crystal  space group  system  functional  mean atomic volume [Å³/atom]  measured
zinc-blende SiGe  F-43m, #216  -  DFT-PBE  22.1  -
Sn2GeSe3  P-3m1, #164  -  DFT-PBEsol  24.5  -
MoHfN2  P-6m2, #187  -  PET-OMAD-S (machine-learned potential)  10.5  -
Mo2W2S3Se5  P3m1, #156  under 8 GPa pressure  PBE+D3(BJ)  17.0  -
ZnMgLi4SiGeO8  Pm, #6  -  rigid-ion Morse (force field)  10.6  -
MgZnO2  P3m1  +3% biaxial strain in the (0001) plane  revPBE  12.8  -
BC2P  Pmm2, #25  -  DFT-PBEsol  8.2  -
Sn5SiGe6  P3m1, #156  biaxial ε∥ = +1%, (11-20) plane  GFN1-xTB (tight binding)  27.8  -
LiPOS  P3m1, #156  -  DFT-PBEsol  12.7  -
InGaPAs  Pmm2  -  AM05  24.4  -
wolframite nickel tungsten oxide  -  under uniaxial strain of +2.4% in the [100] direction  DFT-PBE  11.0  unstrained NiWO4 (P2/c): volume 10.65 Å³/atom (diffraction)
ZrNiSi2  P4/mmm  -  DFT-PBE  14.6  -